## monoclinic Sn$_2$PtSe$_6$ [C2/m]
rSCAN results
theoretical lowest direct band-gap energy E$_{dir}$: 1.179 eV

## tetragonal LiCuSO$_4$ [I$\bar{4}$]
vdW-DF results
frequency of the lowest Γ-point optical mode (negative values denote imaginary frequencies): 84.93 1/cm

## tetragonal Zr$_3$Rh$_4$Ni [P4/mmm]
PET-OMat-S (machine-learned potential) results
frequency of the lowest Γ-point optical mode (negative values denote imaginary frequencies): 60.87 1/cm

## orthorhombic HgGeS [Pmn2$_1$]
PBEsol results
Voigt–Reuss–Hill shear modulus: 9.63 GPa
E$_{VRH}$: 25.21 GPa
Poisson's ratio (Voigt–Reuss–Hill average): 0.309
longitudinal wave speed c$_L$ in a polycrystal: 2.176 km/s
polycrystalline transverse sound velocity: 1.145 km/s
θ$_D$ from elastic constants: 134.0 K

## tetragonal NbPd [P4/nmm]
rev-vdW-DF2 results
V/N: 16.6 Å^3/atom

## LiAlSe2 [I-42d], on the lattice of LiGaSe2
LDA results
theoretical lowest direct band-gap energy E$_{dir}$: 2.849 eV
observed: unstrained LiAlSe2 (Pna21): band gap = 3.6 eV (powder, optical band gap)

## tetragonal Co$_3$Sn$_2$Sb [P4/mmm]
HSE06 results
remark: doubtful
electronic density of states near the Fermi level (within about 0.2 eV): 0.280 states/eV per atom

## rhombohedral Ni$_4$B [R$\bar{3}$m]
MS-B86bl results
largest on-site spin moment: 0.620 μB

## cubic Zn$_6$TiO$_8$ [Fm$\bar{3}$m]
HSE06+BSE results
589 nm refractive index with excitonic contributions included: 2.211

## monoclinic FePTe [P2$_1$/c]
PBEsol results
V/N: 16.1 Å^3/atom

## CaZnSSe [R3m]
LDA results
frequency of the lowest Γ-point optical mode (negative values denote imaginary frequencies): 43.19 1/cm

## triclinic ZnInGaSe$_3$Te [P1], +2.4% uniaxial strain along [100]
HSE06 results
maximum first-shell bond length around selenium: 2.618 Å
⟨ε$_⊥$⟩: -0.738 %